Benchmark for CaZnSi2O6 clinopyroxene

Bulk modulus: lab: 109.6 GPa (single crystal, high-pressure single-crystal X-ray diffraction) | calculated: DFT (r2SCAN) 118 GPa
Volume: lab: 11.10 Å³/atom (298 K, diffraction); 11.18 Å³/atom (diffraction) | calculated: PBE+D3(BJ) 11.13 Å³/atom; DFT (PBE) 11.57 Å³/atom; rigid-ion Morse (force field) 11.12 Å³/atom; hybrid DFT (HSE06) 11.23 Å³/atom; DFT (PBEsol) 11.08 Å³/atom; PBE0 11.21 Å³/atom; PBE+U 11.44 Å³/atom; DFT-LDA 10.74 Å³/atom; HSEsol 10.89 Å³/atom; PET-OMat-S (machine-learned potential) 11.59 Å³/atom; r²SCAN+rVV10 10.97 Å³/atom; SevenNet-0 (machine-learned potential) 11.56 Å³/atom; SevenNet-l3i5 (machine-learned potential) 11.57 Å³/atom; DFT (r2SCAN) 11.1 Å³/atom